compound, space group, case, method, remark, result, experimental value
Ca4Sn2TeSe5, C2/m, -, hybrid DFT (HSE06), -, calculated direct band gap 1.719 eV, -
VNi5, Cmmm, -, N12, -, volume per atom 10.7 Å3/atom, -
ordered Sc0.5Ga0.5N, Cm, +1% uniaxial strain along [010], hybrid DFT (HSE06), -, calculated direct band gap 2.936 eV; E_strain 0.769 meV/atom; applied uniaxial stress (σ > 0 for tension) 1.960 GPa, -
Ba2HfO4, Pbam, -, hybrid DFT (HSE06), -, E_form -3.09 eV/atom, -
Hf2Pd, I4/mcm, -, DFT (r2SCAN), -, volume per atom 19.5 Å3/atom, Hf2Pd (I4/mmm): volume 19.48 Å³/atom (diffraction)
Zn2Al, P-3m1, -, DFT-PBEsol, "doubtful: the k-mesh, or the interpolation on it, may be too coarse", electronic DOS in a window of about ±0.2 eV centered on the Fermi energy 0.227 states/eV per atom, -
Rb2ZrCl2I4, C2/m, -, rMS-RPBEl, doubtful, me* 1.77 m0, -
PbHg2ZnTe4, P-4m2, -, PBEsol+D3(BJ), without LO-TO splitting, ω_max(Γ) 185 cm-1, -
V6Pd2CuAu, Amm2, -3% uniaxial strain along [001], DFT (r2SCAN), without LO-TO splitting, ω_max(Γ) 319 cm-1, -
CaMn2As2, P-3m1, -, SCAN, not the ground state; doubtful: it includes the strain energy of another functional's geometry, E_form -0.73 eV/atom, -
Ba4LaNd3N4, I4mm, -, DFT-PBEsol, doubtful: the cell and its end members may not have kept one structure, mixing energy relative to BaLaN and BaNdN in the P4/nmm structure 1.366 meV/atom, -
KLi2VO4, I-42m, -, DFT (r2SCAN), -, volume per atom 12.4 Å3/atom, -
In3NPAs, P3m1, at 2 GPa, DFT (r2SCAN), -, volumetric change -2.529 %, -
BaTiP2O8, P-3m1, -, hybrid DFT (HSE06), -, volume per atom 14.2 Å3/atom, -
Mg4Cd2TeSe5, P1, -, DFT-PBEsol, -, me* 0.15 m0, -
spinel Ge3N4, -, +3% uniaxial strain along [111], MN15, -, calculated band gap Eg 4.90 eV, -
Ni4ZnAl3, P4/mmm, -, DFT (r2SCAN), -, electronic DOS in a window of about ±0.2 eV centered on the Fermi energy 0.469 states/eV per atom, -
BaLiN, I4mm, -, SevenNet-l3i5 (machine-learned potential), -, minimum optical phonon frequency ω_min at the Γ point (imaginary modes negative) -151.0 cm-1, -
ordered Mg0.75Zn0.25O, Pmmm, at 12 GPa, DFT-PBEsol, without LO-TO splitting, ω_max(Γ) 605 cm-1, -
MnNi2Ga, P4/mmm, on the lattice of MnIr2Ga, r2SCAN+rVV10, -, electronic DOS in a window of about ±0.2 eV centered on the Fermi energy 0.647 states/eV per atom; average band velocity magnitude at EF 3.455 10⁵ m/s; spin polarisation near the Fermi level -48.21 %; largest atomic spin magnetic moment 4.032 μ_B, "unstrained MnNi2Ga (L2_1 austenite, Fm-3m): ordered moment 3.84 μB (for Mn, neutron diffraction)"
Ag5InF8, C2/m, -, DFT-PBEsol, doubtful: the gap is so narrow that the bands may be inverted, me* 0.52 m0, -
Ba3OSe2, P-3m1, -, MACE-MPA-0 (machine-learned potential), -, C44 25.31 GPa; isotropic Poisson ratio (VRH) 0.328; polycrystalline longitudinal elastic wave velocity vl 3.412 km s⁻¹; vt (polycrystal) 1.726 km s⁻¹; Debye temperature from elastic wave velocities 182.3 K, -
Ba4LiAg3P4, Imm2, -, DFT (r2SCAN), -, E_form -0.94 eV/atom, -
ZrNi5, Cmmm, -0.8% uniaxial strain along [010], hybrid DFT (HSE06), -, minimum optical phonon frequency ω_min at the Γ point (imaginary modes negative) 131.4 cm-1, -
SrS2, Immm, on the lattice of BaS2, hybrid DFT (HSE06), -, mean nearest-neighbour distance 2.474 angstrom; ⟨d⟩ from the Sr site to its 8 NNs 3.226 angstrom, -
PbMnBr2I2, C2/m, on the lattice of PbCdBr2I2, HSE06+D3(BJ), -, largest atomic spin magnetic moment 4.657 μ_B, -
AgLi4NBr2, R-3m, -, PBE0-1/3, -, C33 74.31 GPa; C44 15.31 GPa; isotropic Poisson ratio (VRH) 0.310; polycrystalline longitudinal elastic wave velocity vl 4.030 km s⁻¹; vt (polycrystal) 2.114 km s⁻¹; Debye temperature from elastic wave velocities 278.3 K, -
Zr2AgGa, P4/mmm, -, SOGGA, without LO-TO splitting, ω_max(Γ) 221 cm-1, -
CdHfO3, R-3, -, DFT (LDA), doubtful: it includes the strain energy of another functional's geometry, E_form -2.86 eV/atom, -
WZrGe2, P-6m2, on the lattice of WTiGe2, vdW-DF3-opt2, -, average band velocity magnitude at EF 3.906 10⁵ m/s, -
BiSb3SeTe5, R3m, -, HSE06+D3(BJ), -, me* 0.11 m0, -
MgHg2ZnTe4, Pmm2, -, hybrid DFT (HSE06), -, calculated density 6.247 g cm⁻³; mean nearest-neighbour distance 2.739 angstrom; cell parameter a 4.554 angstrom; lattice constant b 9.132 angstrom; unit cell dimension c 6.399 angstrom; mean nearest-neighbour (NN) distance of mercury for a coordination number of 4 2.834 angstrom, -